Simulation summary

Q: What does DFT-PBEsol give for BaCl2 (space group Fm-3m, cubic) (on the lattice of SrCl2)?
A: The Poisson's ratio (Voigt–Reuss–Hill average) is 0.394, the polycrystalline longitudinal elastic wave velocity vl is 4.424 km/s, the isotropic aggregate VS is 1.850 km/s and the elastic Debye temperature θD is 206.5 K.

Q: What does DFT-PBE give for B20 PtAl (space group P213) (remark: doubtful: it includes the strain energy of another functional's geometry)?
A: The formation energy per atom is -1.04 eV/atom.
In the lab, it shows a formation enthalpy of -47.95 kcal/mol (298 K).

Task: estimate the DFT-PBEsol result for D022 TaAl3 (space group I4/mmm).
Answer: cell volume per atom 15.6 A^3/atom
When it is measured, the volume is 15.75 Å³/atom (293 K, diffraction).

Q: What does GW (G₀W₀@PBEsol) give for LiF (space group Fm-3m)?
A: The computed minimum direct band gap is 13.57 eV.
As measured, it has a band gap of 14.2 eV.